Simulation summary

According to PBE+U, Sr2MnGe2O7 melilite has a maximum site-projected spin moment of 4.580 μB. In experiments on Sr2MnGe2O7 (P-421m), the ordered moment is 3.99 μB (for Mn, 2.5 K, neutron powder diffraction). At the EAM (force field) level, FeCo2Pd (P-6m2) shows a C44 of 47.54 GPa, a ν (Hill average) of 0.358, a longitudinal wave velocity of the polycrystalline aggregate of 4.897 km s⁻¹, an isotropic aggregate V_S of 2.301 km s⁻¹ and a Debye temperature from elastic wave velocities of 334.0 K. At the optB88-vdW level, MgCd2S2Se (P3m1) (remark: doubtful: it includes the strain energy of another functional's geometry) shows an E_form of -1.0 eV/atom. At the DFT (LDA) level, Sn3Si5C4Ge4 (P3m1) (under 5 GPa pressure) shows a N(E) within ~0.4 eV of E_F of 0.150 states/eV per atom. At the SCAN level, AgLiCuS2 (I-4m2) (remark: doubtful: it includes the strain energy of another functional's geometry) shows an E_form of -0.3 eV/atom. At the MACE-MPA-0 (machine-learned potential) level, CdSnO2 (I4mm) shows an E_form of -1.3 eV/atom. According to DFT-PBEsol, Si3GeO8 (Pmmm) has an effective mass of electrons of 0.42 m0. According to PBE0@PBE, Al2Ge4O11 (P-1) has a calculated lowest direct bandgap of 4.989 eV. According to DFT-PBE, CdZnO2 (R3m) has an a of 3.417 Å, a c lattice constant of 17.17 Å, a density of 6.019 g/cm^3 and an average distance from each atom to its closest neighbor of 2.043 Å. According to DFT (r2SCAN), Rb5Cl4I (P4/mmm) (remark: doubtful: it includes the strain energy of another functional's geometry) has an E_form of -2.0 eV/atom. According to hybrid DFT (HSE06), hematite (ferric oxide) (collinear AFM, moments changing sign from one (10-10) plane to the next) has a net magnetic moment μ of 0.0 μB per atom. Experiment gives Fe2O3 (α (hematite), R-3c) a saturation moment per atom of 0.002 μB (in a saturating field, along perpendicular to [111], weak ferromagnetic moment of canted antiferromagnet). At the PET-MAD-S 1.6 (machine-learned potential) level, GeSn5N8 (Pm) shows an E_form of 0.2 eV/atom. According to TPSS, a nanosheet of bismuth sulfide has a valence band maximum below the vacuum level of 5.9 eV. At the DFT (r2SCAN) level, SrTiO2Se (Pmm2) shows an atomic volume of 18 Å^3/atom. According to MACE-MPA-0 (machine-learned potential), calcite-type magnesium carbonate ((11-20) biaxial strain, ε = +3%) has an atomic volume of 10 Å^3/atom. Measurements on unstrained MgCO3 (R-3c) find a volume of 9.30 Å³/atom (diffraction). According to DFT (LDA), CdGa2Bi2 (Cmmm) (with the lattice vectors of CdAl2Bi2) has a N(E) within ~0.2 eV of E_F of 0.497 states/eV per atom. At the DFT-PBEsol level, Ba2ZrTiO6 (Fm-3m) (-2.4% axial strain in the [001] direction) shows an atomic volume of 13 Å^3/atom. At the PW91 level, In4Se3 (R-3m) (remark: doubtful: it includes the strain energy of another functional's geometry) shows an E_form of -0.4 eV/atom. According to HSE06@PBE, Pb4ZnS4Se (Cm) (on the lattice of Pb4CdS4Se) has a calculated lowest direct bandgap of 1.479 eV. At the DFT (r2SCAN) level, SrMnGe3O9 (P-6c2) shows a maximum site-projected spin moment of 2.870 μB. According to PBE+D3(BJ), α-titanium nitride bromide ((001) biaxial strain, ε = -1.5%) (remark: doubtful) has an effective mass of electrons of 0.33 m0. According to DFT (r2SCAN), TiRu3O8 (C2/m) (uniaxial [001] strain of -3%, laterally clamped) has an average distance from each atom to its closest neighbor of 1.917 Å, a shortest O nearest-neighbour distance of 1.915 Å and a longest O–neighbour distance in the first coordination sphere of 1.993 Å. According to HSE06@PBE, Ga3PAs2 (P3m1) ((0001) biaxial strain, ε = +1.5%) (remark: doubtful: the k-mesh, or the interpolation on it, may be too coarse) has a calculated E_gap of 1.0 eV. At the MACE-MPA-0 (machine-learned potential) level, PdNi3Si8 (P4/mmm) shows an atomic volume of 14 Å^3/atom. At the DFT (r2SCAN) level, ErNi4Ag (F-43m) (remark: doubtful) shows a net magnetic moment μ of 0.7 μB per atom. According to GFN1-xTB (tight binding), In3AlP4 (R3m) has an atomic volume of 25 Å^3/atom. At the DFT (LDA) level, PbGe7 (Pmm2) shows an atomic volume of 24 Å^3/atom. According to DFT-PBEsol, Ge2SnSe2Te (Imm2) has an atomic volume of 25 Å^3/atom. According to DFT-PBEsol, WMo3N4 (P-6m2) (uniaxial [0001] strain of -4.5%, laterally clamped) has a calculated E_gap of 0.0 eV. At the DFT-PBEsol level, Mg3Al2N4 (C2/c) ((010) biaxial strain, ε = -2.25%) (remark: without LO-TO splitting) shows a top zone-centre optical mode of 811 cm^-1. According to HSE06@PBE, fluorite cadmium fluoride (under 12 GPa pressure) has a calculated lowest direct bandgap of 5.744 eV. As measured, CdF2 (Fm-3m) at ambient pressure has a smallest direct gap of 8.4 eV. According to DFT-PBEsol, tetragonal rutile vanadium dioxide (-2% axial strain in the [100] direction) has a c lattice constant of 2.810 Å, a density of 4.793 g/cm^3, an average distance from each atom to its closest neighbor of 1.905 Å, a shortest V nearest-neighbour distance of 1.905 Å, a longest V–neighbour distance in the first coordination sphere of 1.914 Å and a mean ε_trans of 0.761 %. Measurements on unstrained VO2 (C4 (rutile type), P42/mnm) find a density of 4.65 g/cm³. Measurements on unstrained VO2 (tetragonal VO2(R), P42/mnm) find a = 4.554, c = 2.856 Å (above the 68 C transition).